{"compound": "Y4O4Se3", "space_group": "Amm2", "method": "r2SCAN meta-GGA", "largest longitudinal e [C/m²]": 1.00, "size of hydrostatic d [pC/N]": 0.3, "largest longitudinal g [mV m/N]": 179, "largest thickness coupling k2 [%]": 3.0, "largest shear thickness coupling k2 [%]": 36.6, "largest clamped film e31f [C/m²]": 2.72}
{"compound": "SmTlP2Se6", "space_group": "P21", "method": "r²SCAN and r²SCAN+rVV10", "highest polar longitudinal frequency [cm-1]": 506}
{"compound": "Ta6Sr3Si4O26", "space_group": "P-62m", "system": "holes in the valence band", "method": "HSE06 + SOC", "remark": "The holes are so heavy that they may hop rather than move in bands, which the calculation assumes", "Seebeck coefficient at 300 K (doping 1e+18 per cm³) [μV/K]": 788, "Seebeck coefficient at 300 K (doping 1e+19 per cm³) [μV/K]": 589, "Seebeck coefficient at 300 K (doping 1e+20 per cm³) [μV/K]": 390, "Seebeck coefficient at 300 K (doping 1e+21 per cm³) [μV/K]": 184}
{"compound": "ScHBrCl", "space_group": "P63mc", "system": "evaluated at temperature T = 600 K", "method": "r²SCAN+rVV10", "median free path (heat carriers) [nm]": 14, "median speed (heat carriers) [km/s]": 2.9, "median lifetime (heat carriers) [ps]": 4.3}
{"compound": "CrNdOSe2", "space_group": "C2/m", "system": "evaluated at temperature T = 600 K", "method": "r2SCAN meta-GGA", "frequency below which heat is carried in 100 nm grains (50%) [cm-1]": 77, "frequency below which heat is carried in 100 nm grains (90%) [cm-1]": 162}
{"compound": "TiIn3Y3S8", "space_group": "R-3m", "system": "holes in the valence band", "method": "r²SCAN + SOC", "remark": "The undoped crystal's own electrons and holes change the coefficient by 10 μV/K or more up to 10¹⁹ per cm³ at 300 K, up to 10¹⁹ at 600 K and up to 10²⁰ at 900 K, and the second set's often at heavier doping and lower temperature too. Those values hang on the gap, and on giving electrons and holes the same relaxation time. r2SCAN usually makes a gap too narrow. HSE06 gives these bands a gap of 0.30 eV", "highest power factor over relaxation time (300 K) [×10¹⁰ W/(m K² s)]": 2.5, "highest power factor over relaxation time (600 K) [×10¹⁰ W/(m K² s)]": 6.9, "highest power factor over relaxation time (900 K) [×10¹⁰ W/(m K² s)]": 16}
{"compound": "HfGeO4", "space_group": "I41/amd", "system": "evaluated at temperature T = 600 K", "method": "r2SCAN meta-GGA", "lattice thermal conductivity [W/(m K)]": 6.3, "isotopically pure lattice thermal conductivity [W/(m K)]": 6.4, "lattice thermal conductivity in 100 nm grains [W/(m K)]": 4.8, "lattice thermal diffusivity [mm²/s]": 2.0, "isochoric heat capacity [MJ/(m³ K)]": 3.23, "heat capacity weighted anharmonic linewidth percent of frequency": 3.0}
{"compound": "Zr3ScSb2", "space_group": "I4mm", "system": "evaluated at temperature T = 300 K", "method": "r2SCAN meta-GGA", "median speed (heat carriers along the worst direction) [km/s]": 2.3, "median lifetime (heat carriers along the worst direction) [ps]": 41}
{"compound": "Y2Cl3", "space_group": "C2/m", "method": "r²SCAN+rVV10", "computed band gap [eV]": 0.8, "observed": "optical gap 1.14 eV (at room temperature, from optical reflectance, on a pressed powder)"}
{"compound": "Nb2Mg2O7", "space_group": "C2/m", "system": "holes in the valence band", "method": "r²SCAN + SOC", "highest power factor over relaxation time (300 K) [×10¹⁰ W/(m K² s)]": 8.7, "highest power factor over relaxation time (600 K) [×10¹⁰ W/(m K² s)]": 19, "highest power factor over relaxation time (900 K) [×10¹⁰ W/(m K² s)]": 24}
{"compound": "Sn2P2Se6", "space_group": "P21/c", "system": "holes in the valence band", "method": "r²SCAN + SOC", "remark": "The undoped crystal's own electrons and holes change the coefficient by 10 μV/K or more up to 10¹⁸ per cm³ at 900 K, and the second set's often at heavier doping and lower temperature too. Those values hang on the gap, and on giving electrons and holes the same relaxation time. r2SCAN usually makes a gap too narrow. HSE06 gives these bands a gap of 1.67 eV", "Seebeck coefficient at 900 K (doping 1e+18 per cm³) [μV/K]": 711, "Seebeck coefficient at 900 K (doping 1e+19 per cm³) [μV/K]": 528, "Seebeck coefficient at 900 K (doping 1e+20 per cm³) [μV/K]": 332, "Seebeck coefficient at 900 K (doping 1e+21 per cm³) [μV/K]": 145}
{"compound": "AlNdBa2O5", "space_group": "P21", "method": "r2SCAN meta-GGA", "mean phonon frequency (Ba) [cm-1]": 95, "mean phonon frequency (Nd) [cm-1]": 143, "mean phonon frequency (Al) [cm-1]": 478, "mean phonon frequency (O) [cm-1]": 361}
{"compound": "Cs3NaCr2O8", "space_group": "P-3m1", "method": "r2SCAN meta-GGA", "rms displacement along one axis at 298 K (Cs) [Å]": 0.156, "rms displacement along one axis at 298 K (Na) [Å]": 0.154, "rms displacement along one axis at 298 K (Cr) [Å]": 0.123, "rms displacement along one axis at 298 K (O) [Å]": 0.178}
{"compound": "RhMnSrO6", "space_group": "P312", "method": "r2SCAN meta-GGA", "mean phonon frequency (Sr) [cm-1]": 120, "mean phonon frequency (Mn) [cm-1]": 304, "mean phonon frequency (Rh) [cm-1]": 261, "mean phonon frequency (O) [cm-1]": 434}
{"compound": "La2WN4", "space_group": "Fddd", "method": "r2SCAN meta-GGA", "highest polar longitudinal frequency [cm-1]": 813}
{"compound": "Ga2CaP2", "space_group": "P63/mmc", "system": "n-type conduction", "method": "r²SCAN + SOC", "remark": "The undoped crystal's own electrons and holes change the coefficient by 10 μV/K or more up to 10¹⁸ per cm³ at 600 K and up to 10¹⁹ at 900 K, and the second set's often at heavier doping and lower temperature too. Those values hang on the gap, and on giving electrons and holes the same relaxation time. r2SCAN usually makes a gap too narrow. HSE06 gives these bands a gap of 0.76 eV", "Seebeck coefficient at 300 K (doping 1e+18 per cm³) [μV/K]": -550, "Seebeck coefficient at 300 K (doping 1e+19 per cm³) [μV/K]": -353, "Seebeck coefficient at 300 K (doping 1e+20 per cm³) [μV/K]": -170, "Seebeck coefficient at 300 K (doping 1e+21 per cm³) [μV/K]": -44}
{"compound": "α-Mg2P2O7", "space_group": "P21/c", "method": "r2SCAN meta-GGA", "highest polar longitudinal frequency [cm-1]": 1256}
{"compound": "CsDyS2", "space_group": "R-3m", "system": "holes", "method": "HSE06 hybrid DFT", "Seebeck coefficient at 900 K (doping 1e+18 per cm³) [μV/K]": 750, "Seebeck coefficient at 900 K (doping 1e+19 per cm³) [μV/K]": 552, "Seebeck coefficient at 900 K (doping 1e+20 per cm³) [μV/K]": 356, "Seebeck coefficient at 900 K (doping 1e+21 per cm³) [μV/K]": 183}
{"compound": "AlNaRb2As2", "space_group": "Ibam", "method": "r²SCAN+rVV10", "nearest neighbours (Al–As) [Å]": 2.54, "nearest neighbours (Na–As) [Å]": 2.95, "nearest neighbours (Rb–As) [Å]": 3.46}
{"compound": "TiZr2Pb3O9", "space_group": "Cm", "method": "r2SCAN meta-GGA", "mean longitudinal polar phonon [meV]": 56}
{"compound": "FeAlF6", "space_group": "R-3", "method": "r²SCAN+U and HSE06", "strongest infrared line [cm-1]": 583, "strongest infrared line's intensity [km/mol]": 1270, "total infrared intensity [km/mol]": 3287, "highest polar longitudinal frequency [cm-1]": 750}
{"compound": "Mg2FePtO6", "space_group": "R3", "method": "r²SCAN+U", "mean phonon frequency [cm-1]": 371, "Debye temperature of the mean phonon frequency [K]": 711, "widest phonon gap [cm-1]": 37, "zero point energy [meV/atom]": 68.9, "isochoric specific heat at 298 K [J/(g K)]": 0.477}
{"compound": "CoAsS", "space_group": "P213", "method": "r2SCAN meta-GGA", "electronic permittivity": 18.8, "ionic permittivity": 4.11, "refractive index": 4.34, "birefringence": 0.000, "reflectance below the gap": 0.391, "electronic polarisability [Å³ per formula unit]": 8.78}
{"compound": "HoTlS2", "space_group": "R-3m", "system": "holes in the valence band", "method": "r²SCAN + SOC", "highest power factor over relaxation time (300 K) [×10¹⁰ W/(m K² s)]": 2.9, "highest power factor over relaxation time (600 K) [×10¹⁰ W/(m K² s)]": 8.0, "highest power factor over relaxation time (900 K) [×10¹⁰ W/(m K² s)]": 15}
{"compound": "La3Cu3Sb4", "space_group": "I-43d", "system": "electrons", "method": "r²SCAN + SOC", "remark": "The undoped crystal's own electrons and holes change the coefficient by 10 μV/K or more up to 10¹⁹ per cm³ at 600 K and up to 10¹⁹ at 900 K, and the second set's often at heavier doping and lower temperature too. Those values hang on the gap, and on giving electrons and holes the same relaxation time. r2SCAN usually makes a gap too narrow. HSE06 gives these bands a gap of 0.40 eV", "Seebeck coefficient at 900 K (doping 1e+18 per cm³) [μV/K]": -105, "Seebeck coefficient at 900 K (doping 1e+19 per cm³) [μV/K]": -156, "Seebeck coefficient at 900 K (doping 1e+20 per cm³) [μV/K]": -166, "Seebeck coefficient at 900 K (doping 1e+21 per cm³) [μV/K]": -76}
{"compound": "GaBiCaB2O7", "space_group": "Cmm2", "method": "r2SCAN meta-GGA", "mean phonon frequency (Ca) [cm-1]": 221, "mean phonon frequency (Bi) [cm-1]": 99, "mean phonon frequency (Ga) [cm-1]": 260, "mean phonon frequency (B) [cm-1]": 785, "mean phonon frequency (O) [cm-1]": 493}
{"compound": "Rh4Sc5Si10", "space_group": "P4/mbm", "method": "DFT (PBEsol)", "superconducting gap [meV]": 0.91, "gap spread [%]": 77, "London penetration depth [nm]": 89, "coherence length [nm]": 47, "Sommerfeld coefficient with phonon enhancement [mJ/(K² mol of formula units)]": 33, "states of both spins at Fermi level [per eV per atom]": 0.41}
{"compound": "TiAl3Mg2S8", "space_group": "R-3m", "system": "evaluated at temperature T = 300 K", "method": "r2SCAN meta-GGA", "lattice thermal conductivity within one 100 nm grain (a) [W/(m K)]": 4.7, "lattice thermal conductivity within one 100 nm grain (b) [W/(m K)]": 4.7, "lattice thermal conductivity within one 100 nm grain (c) [W/(m K)]": 4.5}
{"compound": "Rh(SO4)F", "space_group": "P-1", "system": "holes", "method": "HSE06 + SOC", "highest power factor over relaxation time (300 K) [×10¹⁰ W/(m K² s)]": 14, "highest power factor over relaxation time (600 K) [×10¹⁰ W/(m K² s)]": 21, "highest power factor over relaxation time (900 K) [×10¹⁰ W/(m K² s)]": 25}
{"compound": "Zn2Pd5Mg", "space_group": "I4/mmm", "method": "r2SCAN meta-GGA", "plasma energy [eV]": 4.1, "root mean square Fermi speed [×10⁶ m/s]": 0.73, "states of both spins at Fermi level [per eV per atom]": 0.17, "electron phonon coupling lambda": 0.10, "transport electron phonon coupling": 0.11, "phonon energy below which half of the transport coupling lies [meV]": 14}
{"compound": "InRb3S3", "space_group": "C2/m", "method": "r²SCAN+rVV10", "rms displacement along one axis at 0 K (Rb) [Å]": 0.057, "rms displacement along one axis at 0 K (In) [Å]": 0.043, "rms displacement along one axis at 0 K (S) [Å]": 0.063}
{"compound": "low-temperature monoclinic BiPO4", "system": "n-type conduction", "method": "HSE06 + SOC", "Seebeck coefficient at 900 K (doping 1e+18 per cm³) [μV/K]": -739, "Seebeck coefficient at 900 K (doping 1e+19 per cm³) [μV/K]": -541, "Seebeck coefficient at 900 K (doping 1e+20 per cm³) [μV/K]": -344, "Seebeck coefficient at 900 K (doping 1e+21 per cm³) [μV/K]": -156}